{"compound": "HfGe", "space_group": "P63/mmc", "method": "DFT (PBEsol)", "E_form [eV per atom]": -0.6}
{"compound": "NaBrF2", "space_group": "P63/mmc", "method": "AM05", "conduction-band effective mass [mₑ]": 0.86}
{"compound": "HfBa2Se4", "space_group": "I4/mmm", "system": "+1.5% biaxial strain in the (001) plane, other dimensions held", "method": "hybrid DFT (HSE06)", "theoretical lowest direct bandgap [eV]": 1.437, "energy difference ΔE with respect to the unstrained lattice [meV per atom]": 5.300, "mean in-plane stress (negative in compression) [GPa]": 1.740}
{"compound": "rock-salt CaO", "system": "-1.5% uniaxial strain along [110]", "method": "rigid-ion Morse (force field)", "mean atomic volume [Å³/atom]": 14, "expt.": "unstrained CaO (Fm-3m): volume = 13.94 Å³/atom (298 K, diffraction)"}
{"compound": "Zn2TiSi", "space_group": "P4/mmm", "system": "+2% biaxial strain in the (001) plane, other dimensions held", "method": "DFT (r2SCAN)", "⟨d_NN⟩ [Å]": 2.710, "distance from silicon to the closest atom in its first coordination shell [Å]": 2.710, "maximum first-shell Si–neighbour separation r_max [Å]": 2.760}
{"compound": "Bi2Pb3Se6", "space_group": "R-3m", "method": "rVV10", "reciprocal of the direction-averaged inverse hole effective mass [mₑ]": 0.172, "Voigt–Reuss–Hill shear modulus [GPa]": 24.17, "Hill-averaged Young's modulus [GPa]": 61.06, "elastic modulus C11 [GPa]": 81.67, "elastic modulus C12 [GPa]": 24.29}
{"compound": "TiZrC", "space_group": "P-62m", "method": "PBEsol+DMFT", "highest long-lived on-site d-electron moment in the paramagnetic (PM) phase [Bohr magnetons]": 0.111, "instantaneous d-shell moment (maximum over sites) [Bohr magnetons]": 1.585, "effective mass enhancement": 1.080}
{"compound": "spinel ZnGa2O4", "space_group": "Fd-3m", "system": "at 6 GPa", "method": "HSE06+BSE", "refractive index at 589 nm including excitonic effects": 1.945, "expt.": "ZnGa2O4 (spinel, Fd-3m) at ambient pressure: refractive index = 1.948 (single crystal, at 600 nm, ellipsometry)"}
{"compound": "Ga4Ir3Ru", "space_group": "Im-3m", "method": "PET-OMAD-S (machine-learned potential)", "transverse sound velocity v_t of the polycrystalline aggregate [km/s]": 2.477, "θ_D from the mean sound velocity [K]": 345.9}
{"compound": "tetragonal perovskite NbSrO3", "space_group": "I4/mcm", "method": "DFT (PBEsol)", "E_form [eV per atom]": -2.9}
{"compound": "SnSi5", "space_group": "Imm2", "system": "-3% uniaxial strain along [001]", "method": "B3PW91", "theoretical energy gap [eV]": 1.1}
{"compound": "GaCdSbSe", "space_group": "R3m", "system": "-3% biaxial strain in the (0001) plane, other dimensions held", "method": "r2SCAN0", "theoretical energy gap [eV]": 1.8}
{"compound": "ZnSiN2", "space_group": "I-42d", "system": "+3% biaxial strain in the (110) plane, other dimensions held", "method": "hybrid DFT (HSE06)", "theoretical lowest direct bandgap [eV]": 4.463, "energy difference ΔE with respect to the unstrained lattice [meV per atom]": 28.41, "mean in-plane stress (negative in compression) [GPa]": 13.88}
{"compound": "PbInNaO4", "space_group": "I-4", "method": "DFT (r2SCAN)", "static dielectric constant": 8}
{"compound": "Al5Rh3", "space_group": "P-6m2", "method": "PET-OMat-S (machine-learned potential)", "elastic modulus C44 [GPa]": 8.95, "VRH Poisson's ratio": 0.402, "polycrystalline longitudinal sound velocity [km/s]": 5.054, "transverse sound velocity v_t of the polycrystalline aggregate [km/s]": 2.045, "θ_D from the mean sound velocity [K]": 280.3}
{"compound": "ZnCu2GeTe4", "space_group": "I-4", "system": "+1% biaxial strain in the (110) plane, other dimensions held", "method": "DFT (PBEsol)", "lowest zone-center optical phonon frequency (negative if imaginary) [cm-1]": 55.11}